With r2SCAN+D3(BJ), we obtain for C5H8F4N2O in C2/c (+0.75% biaxial strain in the (001) plane) a V/N of 8.7 Å^3/atom. As measured, unstrained C5H8F4N2O (C2/c) has a volume of 9.04 Å³/atom (93 K, diffraction).
With MACE-MPA-0 (machine-learned potential), we obtain for B2 ruthenium aluminide in Pm-3m (under biaxial strain of +0.8% in the (110) plane) a V/N of 13.8 Å^3/atom. When unstrained RuAl (Pm-3m) is measured, the volume is 13.39 Å³/atom (diffraction).
Calculations on Cu2HgGeSe2Te2 in Amm2 (+2.4% uniaxial deformation along [100]) with DFT-r2SCAN yield a V/N of 26.1 Å^3/atom.
Calculations on PtZrTiSe6 in Cm with rev-vdW-DF2 yield a V/N of 22.8 Å^3/atom.
With DFT-r2SCAN, we obtain for uranium trisilicide in Pm-3m (under biaxial strain of +1% in the (001) plane) a V/N of 16.3 Å^3/atom. In experiments on unstrained USi3 (Pm-3m), the volume is 16.36 Å³/atom (diffraction).
With DFT-PBEsol, we obtain for InMnGaCl6 in P312 (no spin) a V/N of 24.5 Å^3/atom.
Calculations on V2MoSn in Ama2 (under biaxial strain of -1.5% in the (010) plane) with DFT-PBEsol yield a V/N of 15.0 Å^3/atom.
With DFT-PBEsol, we obtain for PdAuCu3In in P3m1 a V/N of 14.3 Å^3/atom.
With SevenNet-l3i5 (machine-learned potential), we obtain for NbV3 in P4/nmm a V/N of 14.4 Å^3/atom.
Calculations on Pb2Cd2SnSe5 in R3m (R3m ordering, 25% unlike pairs) with PET-OMat-S (machine-learned potential) yield a V/N of 27.0 Å^3/atom.
With HSE06+D3, we obtain for GeH3Cl in Cmc21 a V/N of 17.0 Å^3/atom.
With DFT-PBEsol, we obtain for MgZrIrCo in P-43m a V/N of 15.4 Å^3/atom.
With AM05, we obtain for W2C in P-31m a V/N of 12.2 Å^3/atom.
Calculations on BaScO6I in P312 with DFT-r2SCAN yield a V/N of 15.8 Å^3/atom.
With SevenNet-0 (machine-learned potential), we obtain for sodium oxide in R-3m a V/N of 17.6 Å^3/atom. As measured, Na2O (Fm-3m) has a volume of 14.25 Å³/atom (diffraction).
Calculations on RbNa3Ga4H4 in Pm with DFT-r2SCAN (remark: doubtful) yield a V/N of 19.8 Å^3/atom.
With r2SCAN+rVV10, we obtain for Sn2ZnO3 in P21/m a V/N of 17.2 Å^3/atom.
Calculations on TaNi7 in Fm-3m with mBEEF yield a V/N of 11.2 Å^3/atom.
With r2SCAN+D3(BJ), we obtain for C20H16Cl4Cu4As4 in P-1 a V/N of 12.7 Å^3/atom.
Calculations on Mo4RuPt2Ni in Amm2 with DFT-r2SCAN yield a V/N of 14.6 Å^3/atom.
With HSE06+D3(BJ), we obtain for C8H7BrO2 in P-1 (8 GPa) (remark: doubtful: the cell isn't fully relaxed) a V/N of 8.0 Å^3/atom. In the lab, C8H7BrO2 (P-1) at ambient pressure shows a volume of 10.70 Å³/atom (173 K, diffraction).
With DFT-PBEsol, we obtain for Mn3Cr5Fe3Si5 in R3m (under biaxial strain of -1.5% in the (0001) plane) (remark: doubtful) a V/N of 10.8 Å^3/atom.
Calculations on BaLa2Nb2O9 in I4/mmm with DFT-PBEsol yield a V/N of 13.9 Å^3/atom.
Calculations on Na4Ga4As3P in P1 with PET-OMAD-S (machine-learned potential) yield a V/N of 22.5 Å^3/atom.
Calculations on Sc2Ag2Cu2InGa in P-4m2 with DFT (LDA) yield a V/N of 16.0 Å^3/atom.
With PET-OMAD-S (machine-learned potential), we obtain for Zr3Rh2Ga4 in P-6 (8 GPa) a V/N of 16.0 Å^3/atom.
Calculations on BaSr2O3 in C2/m with MACE-MPA-0 (machine-learned potential) yield a V/N of 18.9 Å^3/atom.
Calculations on Hg6S2SeTe3 in C2/m with DFT-PBEsol yield a V/N of 24.2 Å^3/atom.
With DFT-r2SCAN, we obtain for InBi3Se2Te4 in Imm2 a V/N of 31.4 Å^3/atom.
Calculations on NdNiO2 in P4/mmm with DFT-PBEsol yield a V/N of 11.9 Å^3/atom. In the lab, it shows a volume of 12.61 Å³/atom (diffraction).
Calculations on Zr8Cu2FeNi in P422 with DFT-PBEsol yield a V/N of 18.0 Å^3/atom.
With DFT-PBEsol, we obtain for CsMnOsO6 in P312 a V/N of 16.2 Å^3/atom.